Simulation summary

- ordered Ga₀.₅Al₀.₅As₀.₅Sb₀.₅ [P3m1]: r2SCAN+D4 formation energy -0.34 eV per atom
- MgSiO₃ [Ibam]: G0W0+BSE binding energy of the first direct exciton 1.329 eV, energy of the first bright exciton 6.601 eV, n at 589 nm including e–h interaction 1.500 [lab value: MgSiO3 (enstatite): refractive index 1.66 (at 589 nm, single listed value)]
- PtRu [P4/mmm]: r2SCAN+rVV10 density of states within about 0.2 eV of the Fermi energy 1.350 states/eV per atom, Fermi velocity averaged over the Fermi surface 4.954 10⁵ m/s
- W4Ni3 [P6/mmm]: DFT-r2SCAN density of states within about 0.2 eV of the Fermi energy 1.112 states/eV per atom
- Pd₃Ta [P6₃/mmc]: r2SCAN+rVV10 formation energy -0.46 eV per atom [lab value: Pd3Ta (I4/mmm): formation enthalpy -144.4 kJ/mol (direct synthesis calorimetry at 1473 K)]
- Ti3O [Cmcm]: DFT-HSE06 average volume per atom 14.4 Å³ per atom [lab value: Ti3O (P-31c): volume 13.72 Å³/atom (diffraction)]
- Hf₂P₂Se [P-3m1]: GW (G₀W₀@PBE) calculated minimum direct band gap 0.896 eV
- Zn₃S₂Te [Imm2]: DFT-PBEsol (remark: without LO-TO splitting) highest optical phonon frequency at Γ 316 cm^-1
- AgSr₂As [R-3m]: DFT-PBEsol lowest Γ-point phonon frequency excluding acoustic modes (imaginary reported as negative) 63.78 cm^-1, lattice thermal conductivity at 300 K, averaged over x, y and z 0.848 W m⁻¹ K⁻¹, 300 K lattice thermal conductivity (LTC) transverse to the c axis 0.912 W m⁻¹ K⁻¹, lattice contribution to the c-axis thermal conductivity at 300 K 0.721 W m⁻¹ K⁻¹, mean phonon thermal conductivity κph at 300 K, excluding phonon-isotope scattering 0.849 W m⁻¹ K⁻¹
- Mn₃VNb₂ [P4/mmm], +1% biaxial strain in the (110) plane: r2SCAN+rVV10 density of states within about 0.2 eV of the Fermi energy 0.293 states/eV per atom, strain energy per atom 3.263 meV atom⁻¹, direction-averaged in-plane stress σip (positive for tension) 3.859 GPa
- AgPtBa₆ [Amm2]: DFT-HSE06 formation energy -0.30 eV per atom
- MoKCs₂BrF₅ [I4mm], +1.5% biaxial strain in the (001) plane: DFT-r2SCAN total magnetic moment per atom 0.30 μ_B/atom